Simulation summary

Task: estimate the DFT-PBEsol result for Pb2Se6SnTa3 (P-62m).
Answer: average volume per atom 23.5 Å3/atom

Q: What does DFT-PBEsol give for ordered NiGa0.5Al0.5 (P4/mmm)?
A: The average volume per atom is 11.8 Å3/atom.

Q: What does hybrid DFT (HSE06) give for AsGa2In2Sb3 (Pmm2)?
A: The average volume per atom is 30.3 Å3/atom.

When KTaO3 (Pm-3m) is measured, the volume is 12.69 Å³/atom (298 K, diffraction).
Task: estimate the DFT-PBEsol result for KTaO3 (Pm-3m).
Answer: average volume per atom 12.7 Å3/atom